## (010) γ-yttrium disilicate surface, 5.4 Å thick film
r2SCAN results
average nearest-neighbor distance: 1.729 angstrom
height difference between the highest and lowest nuclei in the film: 4.177 angstrom
shortest interatomic contact: 1.615 angstrom

## tetragonal ordered Sn0.5Ge0.5O (space group P4/nmm, No. 129), F_O center (next to 4 Sn), on 1 of 16 sublattice sites
rev-vdW-DF2 results
remark: doubtful
energy of substitution: 0.41 eV

## (100) rutile titanium dioxide surface (space group P4_2/mnm, No. 136), 11.5 Å thick film
HSEsol results
calculated smallest valence-to-conduction band gap at the same k-point: 3.616 eV
experiment: bulk TiO2 (rutile, P42/mnm): smallest direct gap 3.2 eV

## (10-11) trigonal LaAl2Pb2 surface (space group P-3m1, No. 164), 10.9 Å thick film
LDA results
workfunction: 4.09 eV

## tetragonal Pb4Zr2TiSnO12 (space group I4mm, No. 107)
PBE0 results
calculated Eg: 4.13 eV

## Ga6AsP2Sb3 (space group P31m), (10-10) surface, 6.2 Å film
LDA results
calculated smallest valence-to-conduction band gap at the same k-point: 0.902 eV

## (001) orthorhombic HfMoSi surface (space group Pnma, No. 62), 16.4 Å thick film
PBE results
average nearest-neighbor distance: 2.586 angstrom
height difference between the highest and lowest nuclei in the film: 14.74 angstrom
shortest interatomic contact: 2.489 angstrom

## (100) tetragonal Si3CGe2 surface (space group I-4m2, No. 119), 3.6 Å thick film
PBEsol results
specific surface energy: 0.90 J/m^2

## orthorhombic TiRuO4 (space group Cmmm, No. 65)
PBEsol+U results
density of states N(E) averaged over approximately EF ± 0.2 eV: 0.562 states/eV per atom
spin polarisation of the electronic states near the Fermi level: -35.26 %
largest atomic spin magnetic moment: 0.803 μ_B

## tetragonal NaCuSe (space group P4/nmm, No. 129), neutral V_Na center, 24-atom cell, μi = μi(pure element)
PET-MAD-S 1.6 (machine-learned potential) results
defect formation energy: 1.55 eV

## cubic LuFe2 (space group Fd-3m, No. 227)
r2SCAN results
density of states N(E) averaged over approximately EF ± 0.4 eV: 0.727 states/eV per atom
spin polarisation of the electronic states near the Fermi level: -35.40 %
largest atomic spin magnetic moment: 2.311 μ_B
experiment: ordered moment 1.69 μB (polycrystal, for Fe, 4.2 K, 57Fe spin-echo NMR)

## tetragonal ReMoO6 (space group P4mm, No. 99), neutral H_i center, 32-atom cell, μi = μi(pure element)
PBE results
remark: doubtful
defect formation energy: -0.49 eV

## monoclinic ordered W0.5Mo0.5O2 (space group Cm, No. 8), two-dimensional (2D) nanosheet, N = 2 layers
r²SCAN+D3(BJ) results
VBM depth below vacuum: 6.55 eV

## (001) monoclinic CoNiGeSi surface (space group P2_1/m, No. 11), 5.8 Å thick film
PBE results
density of states N(E) averaged over approximately EF ± 0.2 eV: 0.590 states/eV per atom

## rhombohedral InGaO3 (space group R3, No. 146)
PBEsol results
formation energy from the elements: -1.71 eV atom⁻¹

## monoclinic Nb2W2CN3 (space group Pm, No. 6)
r²SCAN+rVV10 results
density of states N(E) averaged over approximately EF ± 0.4 eV: 0.214 states/eV per atom